Computed values

r2SCAN predicts that In2AlN3 (I-4m2) (+0.75% biaxial strain in the (001) plane) has a V/N of 13.8 Å³/atom.
r²SCAN+D3(BJ) predicts that TaWV2Ge2 (P4mm) (remark: doubtful: the cell and its end members may not have kept one structure) has an excess enthalpy over a mechanical mixture of P4/nmm TaVGe and P4/nmm WVGe of 3.269 meV atom⁻¹.
M11-L predicts that Be2PN3 (Cmc21) (at 10 GPa) has a calculated energy band gap of 5.37 eV.
SevenNet-l3i5 (machine-learned potential) predicts that Au2Pd2In (C2/m) has a formation energy from the elements of -0.31 eV per atom.
OFR2 gives rutile germanium(IV) oxide (P42/mnm) a V/N of 9.4 Å³/atom. In experiments on it, the volume is 9.23 Å³/atom (diffraction).
r2SCAN gives BaYAg4 (C2/m) a density of states within about 0.4 eV of the Fermi energy of 0.582 states/eV per atom and an ω_max(Γ) of the simulation cell of 153.8 cm⁻¹.
PBEsol gives MgCuF4 (P21/c) (on the lattice of MgAgF4) a wavenumber of the lowest-lying optical phonon at the Brillouin zone centre (negative if imaginary) of 96.44 cm⁻¹.
WC predicts that Si4C3Ge (P-43m) (at 8 GPa) has a V/N of 12.1 Å³/atom.
HSE06 predicts that ScSbNi2O6 (R3) (-1.5% biaxial strain in the (11-20) plane) (remark: not the ground state) has a V/N of 10.6 Å³/atom.
r2SCAN predicts that Y4Te3S4 (C2/m) (+2.4% shear strain between [100] and [010]) (remark: without LO-TO splitting) has a highest phonon wavenumber at q = 0 (without LO–TO splitting) of 320 cm⁻¹.
PBEsol gives copper aluminum selenide (P42/m) (+1.5% biaxial strain in the (001) plane) a calculated energy band gap of 2.24 eV. In experiments on unstrained CuAlSe2 (chalcopyrite, I-42d), the band gap is 2.7 eV (298 K).
HSE03 predicts that AlBN2 (Pm) (at 10 GPa) has a calculated energy band gap of 4.17 eV.